First-principles data

chalcopyrite CuInS2 (#122) / r²SCAN / cell length a: 5.521 angstrom / lattice parameter c: 11.132 angstrom [experiment: a = 5.527, c = 11.149 Å (powder X-ray diffraction)]
Li3NiCoMnO6 (C2) / LAK / cell length a: 5.006 angstrom / b: 8.672 angstrom / lattice parameter c: 5.043 angstrom / lattice parameter β: 109.39 °
hexagonal Laves phase GdRu2 / GGA-PBEsol / cell length a: 5.211 angstrom / lattice parameter c: 8.851 angstrom [experiment: a = 5.271, c = 8.904 Å (MgZn2 type)]
TiAu2 (#139) / r²SCAN / cell length a: 3.434 angstrom / lattice parameter c: 8.586 angstrom [experiment: a = 3.419 Å]
SmPO4 (#14) / r2SCAN+D4 / cell length a: 6.334 angstrom / b: 6.878 angstrom / lattice parameter c: 8.030 angstrom / lattice parameter β: 126.17 ° [experiment: b = 6.89 Å (powder X-ray diffraction, on the paper's own axes)]
YB6 (#221) / LAK / cell length a: 4.101 angstrom [experiment: a = 4.08 Å (CaB6 type)]
H4B2O4 (#14) / vdW-DF3-opt2 / cell length a: 7.207 angstrom / b: 7.615 angstrom / lattice parameter c: 6.918 angstrom / lattice parameter β: 114.81 °
Nb4AlC3 MAX phase / revPBE+D3 / cell length a: 3.104 angstrom / lattice parameter c: 23.932 angstrom [experiment: a = 3.13, c = 24.12 Å]
post-perovskite CaPtO3 / PBE+D3 / cell length a: 3.157 angstrom / b: 9.875 angstrom / lattice parameter c: 7.366 angstrom [experiment: a = 3.126, b = 9.92, c = 7.351 Å (on the paper's own axes)]
Rb2AgVS4 (Fddd) / r²SCAN / cell length a: 5.822 angstrom / b: 13.519 angstrom / lattice parameter c: 23.390 angstrom [experiment: a = 5.82, b = 13.359, c = 23.184 Å (diffraction, on the paper's own axes)]
TlTaS3 (Pnma) / revTPSS / cell length a: 9.260 angstrom / b: 3.479 angstrom / lattice parameter c: 14.322 angstrom [experiment: a = 9.228, b = 3.503, c = 14.209 Å (diffraction, on the paper's own axes)]
Nb3Au (Pm-3n) / rVV10 / cell length a: 5.279 angstrom [experiment: a = 5.21 Å (A15)]
orthorhombic LiInS2 / HSE06+D3 / cell length a: 6.813 angstrom / b: 7.919 angstrom / lattice parameter c: 6.410 angstrom [experiment: a = 6.874, b = 8.033, c = 6.462 Å (orthorhombic wurtzite-type (beta-NaFeO2 type), Pna21 setting, X-ray diffraction, on the paper's own axes)]
alpha′-NaV2O5 / r2SCAN+D4 / cell length a: 3.587 angstrom / b: 11.227 angstrom / lattice parameter c: 4.726 angstrom [experiment: a = 3.61 Å (X-ray diffraction, on the paper's own axes)]
Li2CdGeS4 (Pmn21) / BLYP / cell length a: 7.980 angstrom / b: 6.994 angstrom / lattice parameter c: 6.563 angstrom [experiment: a = 7.737, b = 6.85, c = 6.369 Å (296 K, diffraction, on the paper's own axes)]
Re2P (Pnma) / PBE0 / cell length a: 5.503 angstrom / b: 2.928 angstrom / lattice parameter c: 10.018 angstrom [experiment: a = 5.54, b = 2.939, c = 10.04 Å (diffraction, on the paper's own axes)]
BaCuB2O5 (#5) / LDA / cell length a: 6.361 angstrom / b: 9.006 angstrom / lattice parameter c: 3.924 angstrom / lattice parameter β: 96.60 ° [experiment: a = 6.485, b = 9.165, c = 3.971 Å (on the paper's own axes)]
NdScO3 (#62) / HSE / cell length a: 5.791 angstrom / b: 8.008 angstrom / lattice parameter c: 5.569 angstrom [experiment: a = 5.776, b = 8.003, c = 5.576 Å (orthorhombic perovskite, Pnma setting, powder X-ray diffraction, on the paper's own axes)]
Co2B (#140) / revTPSS / cell length a: 4.898 angstrom / lattice parameter c: 4.216 angstrom [experiment: a = 5.01, c = 4.21 Å (CuAl2 type (C16))]
Pd2ZrGa (#225) / r²SCAN / cell length a: 6.411 angstrom [experiment: a = 6.375 Å (polycrystal, powder XRD)]
GaNb4S8 (#216) / r2SCAN+D3 / cell length a: 9.969 angstrom [experiment: a = 9.987 Å (50 K, diffraction)]
ZnSnSb2 (#122) / RPBE / cell length a: 6.464 angstrom / lattice parameter c: 12.984 angstrom [experiment: a = 6.273, c = 12.546 Å (chalcopyrite, 298 K)]
Zr2Ga (#140) / r2SCAN0 / cell length a: 6.705 angstrom / lattice parameter c: 5.419 angstrom [experiment: a = 6.712, c = 5.443 Å (CuAl2 type)]
Cs4Ge(P2Se6)2 (#29) / revPBE+D3 / cell length a: 14.259 angstrom / b: 7.506 angstrom / lattice parameter c: 24.517 angstrom [experiment: a = 14.327, b = 7.62, c = 24.63 Å (293 K, diffraction, on the paper's own axes)]
LiF (#225) / r2SCAN+D4 / cell length a: 3.981 angstrom [experiment: a = 4.018 Å]
ZnMoO4 (#2) / r2SCANh / cell length a: 6.942 angstrom / b: 8.330 angstrom / lattice parameter c: 9.680 angstrom / unit cell angle ∠(b, c): 96.61 ° / lattice parameter β: 107.00 ° / lattice angle γ: 101.73 °
Ba4Ag3Ge20 (#223) / revTPSS / cell length a: 10.823 angstrom [experiment: a = 10.847 Å (clathrate type I, 298 K)]
cubic Laves phase LuAl2 (Fd-3m) / rev-vdW-DF2 / cell length a: 7.705 angstrom [experiment: a = 7.743 Å (X-ray diffraction)]
USi2 (I41/amd) / vdW-DF-cx / cell length a: 3.876 angstrom / lattice parameter c: 14.118 angstrom [experiment: a = 3.98 Å (X-ray diffraction)]
Eu2O2(SO4) (#15) / GGA-PBEsol / cell length a: 13.559 angstrom / b: 4.195 angstrom / lattice parameter c: 8.131 angstrom / lattice parameter β: 107.83 °
marcasite RuP2 / PBE0 / cell length a: 5.091 angstrom / b: 5.878 angstrom / lattice parameter c: 2.859 angstrom [experiment: a = 5.117, b = 5.891, c = 2.871 Å (diffraction, on the paper's own axes)]
beta-NbPt3 / GGA-PBE / cell length a: 4.927 angstrom / b: 5.605 angstrom / lattice parameter c: 9.393 angstrom / lattice parameter β: 100.66 ° [experiment: b = 5.537 Å (on the paper's own axes)]